Calculated properties

[OFR2] AlGa₆Zn (space group P4/mmm), P = 10 GPa: atomic volume = 14.9 A^3/atom
[HSE06] As₂La₈S₃Sb₃ (space group C2/m), +0.5% [001] uniaxial strain: atomic volume = 30.1 A^3/atom
[MACE-MPA-0 (machine-learned potential)] Mo₃Nb₃Ni₂ (space group P4mm): atomic volume = 15.5 A^3/atom
[r2SCAN] orthorhombic AgAlO₂, (001) in-plane biaxial strain of +0.5%: atomic volume = 12.8 A^3/atom [experiment: unstrained AgAlO2 (Pna21): volume = 12.73 Å³/atom (diffraction)]
[PET-OMat-S (machine-learned potential)] AlAsAu₂Se₄ (space group I-4): atomic volume = 26.6 A^3/atom
[CHGNet 0.3.0 (machine-learned potential)] Mg₆Pb₂SSe₄Te₃ (space group Fmm2): atomic volume = 31.8 A^3/atom
[r²SCAN+D3(BJ)] AsCl₂PTe₂ (space group Cm): atomic volume = 26.3 A^3/atom
[PBEsol] Co₂CuNi (space group I-4m2): atomic volume = 10.6 A^3/atom
[vdW-DF-cx] PbCdSTe (space group R3m), at 1 GPa: atomic volume = 26.4 A^3/atom
[PBEsol] H₄Pr₂Se (space group R-3m): atomic volume = 13.3 A^3/atom
[PBEsol] CoCu₂Nb (space group P4/mmm): atomic volume = 12.6 A^3/atom
[BEEF-vdW] NbTiCo10 (space group R-3) (remark: doubtful): atomic volume = 11.8 A^3/atom
[PBEsol+SOC] Br₆GaW (space group F-43m): atomic volume = 31.3 A^3/atom
[EAM (force field)] alpha-Ti: atomic volume = 17.9 A^3/atom [experiment: volume = 17.66 Å³/atom (diffraction)]
[HISS] Ba₂InLi₆ (space group P-3m1), +3% [0001] uniaxial strain: atomic volume = 30.0 A^3/atom
[rev-vdW-DF2] SiS (space group Imma): atomic volume = 23.8 A^3/atom